GGA-PBEsol predicts that Sn3GeSi2N8 [Imm2, #44] (ε_biax = -1.6% in the (010) plane) has a calculated band gap of 0.8 eV. DFT-LDA predicts that MoSb2 (molybdenum antimonide) [Pnnm, #58] has a density of states within about 0.2 eV of the Fermi level of 0.778 states/eV per atom. r²SCAN gives Pb3Cd3S2Se4 [P4mm, #99] (ε_biax = -1.6% in the (110) plane) an energy relative to the unstrained cell of 6.304 meV/atom and a mean in-plane stress, positive in tension of -2.426 GPa. Experimentally, Fe0.5Ni0.5 (alloy, Fm-3m) has an ordered moment of 2.54 μB (single crystal, for Fe, 300 K, disordered, neutron scattering). GGA-PBE predicts that the Ni-Fe compound NiFe [Pm-3m, #221] has a density of states within about 0.2 eV of the Fermi level of 1.599 states/eV per atom, a mean Fermi velocity of 2.648 10⁵ m/s, a spin polarisation near the Fermi level of -79.13 % and a largest spin moment on one atom of 2.814 μB. PET-MAD-S 1.6 (machine-learned potential) predicts that Al3As2Sb [P3m1] has a volume of 25 Å³/atom. In the lab, unstrained AuCuSn2 (P-3m1) shows a = 4.26, c = 5.269 Å (single crystal, X-ray diffraction). GGA-PBEsol gives the Au-Cu-Sn compound AuCuSn2 [P-3m1, #164] ([0001] axis strained uniaxially by +3%) a lattice constant a of 4.190 Å, a lattice constant c of 5.407 Å, a density of 10.06 g/cm³, a mean distance to the nearest neighbour of 2.708 Å, a shortest distance from Sn to its first shell of neighbours of 2.713 Å and a longest distance from Sn to its first shell of neighbours of 2.834 Å. DFT-LDA gives CsKMgSe2 (cesium potassium magnesium selenide) [P-4m2, #115] a mean electron effective mass of 0.40 m_e. SCAN predicts that SrAl2TiO6 (strontium aluminum titanium oxide) [P4/mmm, #123] has a mean electron effective mass of 0.98 m_e. SevenNet-0 (machine-learned potential) gives Hf5TaN6 (hafnium tantalum nitride) [Amm2, #38] a formation energy of -1.7 eV/atom. In experiments on FePt (P4/mmm), the ordered moment is 2.8 μB (for Fe, by neutron diffraction, on a bulk sample). DFT-LDA predicts that fct iron platinum (+1.5% biaxial strain in (001), no Poisson relaxation) has a density of states within about 0.2 eV of the Fermi level of 0.691 states/eV per atom, a mean Fermi velocity of 4.804 10⁵ m/s, a spin polarisation near the Fermi level of -29.57 %, a largest spin moment on one atom of 2.740 μB, an energy relative to the unstrained cell of 9.233 meV/atom and a mean in-plane stress, positive in tension of 7.707 GPa. GGA-PBE predicts that ZrNbC2 (zirconium niobium carbide) [R-3m, #166] ([0001] axis strained uniaxially by +1.5%) has a lattice constant a of 3.224 Å, a lattice constant c of 16.16 Å, a density of 7.129 g/cm³, a mean distance to the nearest neighbour of 2.280 Å, a shortest distance from C to its first shell of neighbours of 2.261 Å and a longest distance from C to its first shell of neighbours of 2.335 Å. PET-OMAD-S (machine-learned potential) predicts that Y3In2Al2GaN8 [Cm, #8] ([100] axis strained uniaxially by +2.4%) has an energy relative to the unstrained cell of 5.439 meV/atom and a uniaxial stress, positive in tension of 5.687 GPa. r2SCAN+D3(BJ)-ATM gives ordered W0.25Mo0.75S2 [Cm, #8] ([001] axis strained uniaxially by +1.5%) a lowest optical phonon at the zone centre (negative if imaginary) of 26.95 cm⁻¹. r²SCAN gives the Sr-Mg-Bi compound SrMg2Bi2 [P-3m1, #164] a shear modulus (Hill average) of 25.84 GPa, a Young's modulus (Hill average) of 62.94 GPa, an elastic constant C11 of 73.91 GPa, an elastic constant C12 of 22.23 GPa and an elastic constant C13 of 19.16 GPa. PET-OMAD-S (machine-learned potential) gives PdNiGeSi [Pmn21, #31] (ε_biax = +1.5% in the (001) plane) an energy relative to the unstrained cell of 3.982 meV/atom and a mean in-plane stress, positive in tension of 2.906 GPa. SevenNet-0 (machine-learned potential) gives the Mo-Pt-Al compound Mo6PtAl [Pm-3, #200] ([001] axis strained uniaxially by -1%) a volume of 16 Å³/atom. GGA-PBEsol gives Ag2Ga2SeS3 [P1, #1] a volume of 22 Å³/atom. GGA-PBE predicts that Hf2ZrNbO8 (hafnium zirconium niobium oxide) [Pmm2, #25] (ε_biax = -1.5% in the (001) plane) has a volume of 11 Å³/atom. In the lab, AgAlO2 (Pna21) at ambient pressure shows a volume of 12.73 Å³/atom (diffraction). r2SCAN+D3(BJ) gives β-silver aluminum oxide (8 GPa) a volume of 12 Å³/atom. PET-OMat-S+D3(BJ) (machine-learned potential) gives MgZn2S2Se [P3m1, #156] an elastic constant C44 of 18.14 GPa, a Poisson's ratio (Hill average) of 0.337, a longitudinal speed of sound in a polycrystal of 5.023 km/s, a transverse speed of sound in a polycrystal of 2.492 km/s and an elastic Debye temperature of 299.6 K. GGA-PBE predicts that GaLuO3 [Cm] (remark: doubtful: the cells may differ in a second way, such as a distortion that only some of them made, so their differences needn't come from the stated change) has a mean electron effective mass of 0.33 m_e. PBE0+D3(BJ) gives Hg6S2Se3Te [P3m1] (on the lattice of Cd6S2Se3Te) a calculated band gap of 0.0 eV. r²SCAN gives PbCdTe2 (lead cadmium telluride) [R-3m, #166] ([0001] axis strained uniaxially by +1.2%) (remark: doubtful: the gap is so narrow that the bands may be crossed or inverted) a calculated smallest direct gap of 1.358 eV. GGA-PBEsol predicts that LiAsCr4O8 [I-4m2, #119] has a largest spin moment on one atom of 2.247 μB. Experiment gives LuGa3 (Pm-3m) a volume of 18.11 Å³/atom (diffraction). GGA-PBEsol predicts that the Lu-Ga compound LuGa3 [Pm-3m, #221] has a volume of 18 Å³/atom. GGA-PBE predicts that ordered Hf1.5Zr1.5O [C2, #5] has a density of states within about 0.2 eV of the Fermi level of 0.643 states/eV per atom. GGA-PBEsol gives vanadium mononitride [P63/mmc, #194] (9 GPa) a density of states at the Fermi level of 0.482 states/eV per atom and an enthalpy relative to the rocksalt structure of -93.17 meV/atom. GFN1-xTB (tight binding) gives GaAl2As3 [Imm2] a volume of 22 Å³/atom. PET-MAD-S 1.6+D3(BJ) (machine-learned potential) predicts that ordered Mo0.5W0.5S2 [P-6m2, #187] (+2% biaxial strain in (0001), no Poisson relaxation) has an energy relative to the unstrained cell of 13.71 meV/atom and a mean in-plane stress, positive in tension of 5.856 GPa. rev-vdW-DF2 gives SnTaSeTe3 [P3m1] a formation energy of -0.2 eV/atom. GGA-PBE gives IrCo3Si4 (iridium cobalt silicide) [R3, #146] a lowest optical phonon at the zone centre (negative if imaginary) of 134.9 cm⁻¹. PBE+D3(BJ) predicts that In2Ga2SSe3 [P3m1, #156] (ε_biax = +1.2% in the (0001) plane) has a strain normal to the (0001) plane of -0.724 %.